Computed values

Task: estimate the PBEsol+SOC result for CoB in P6₃/mmc (on the lattice of PtB).
Answer: theoretical band gap 0.0 eV
When unstrained CoB (Pnma) is measured, the band gap is 0 eV (a metal, no gap).

Task: estimate the optB88-vdW result for ZnAu₃ in P6̄m2.
Answer: bulk modulus 154 GPa

Q: What does DFT (r2SCAN) give for Ca₂SrTeSe₂ in Cm (remark: doubtful)?
A: The electron effective mass is 0.38 electron masses.

Q: What does hybrid DFT (HSE06) give for monoclinic BiBa₂SbO₆ (+3% uniaxial strain along [100], other dimensions held)?
A: The theoretical band gap is 2.6 eV.

Task: estimate the DFT (PBEsol) result for Sc₂SeS in R3̄m.
Answer: bulk modulus 98 GPa

Task: estimate the DFT (r2SCAN) result for NaSrAs in F-43m.
Answer: volume 31 Å³ per atom
When NaSrAs (P-62m) is measured, the volume is 27.04 Å³/atom (diffraction).

Q: What does DFT (r2SCAN) give for GaTi₂N in R3̄m (at 5 GPa)?
A: The lattice constant a is 2.964 Å, the lattice constant c is 19.82 Å, the density is 5.928 g/cm³, the mean distance to the nearest neighbour is 2.235 Å, the shortest distance from Ga to its first shell of neighbours is 2.746 Å and the longest distance from Ga to its first shell of neighbours is 2.964 Å.
Measurements on GaTi2N (hexagonal, P63/mmc) at ambient pressure find a density of 5.75 g/cm³ (from lattice parameters).

Q: What does hybrid DFT (HSE06) give for Na₂SiSeO₆ in R3 (+1.5% biaxial strain in the (11-20) plane)?
A: The volume is 11 Å³ per atom.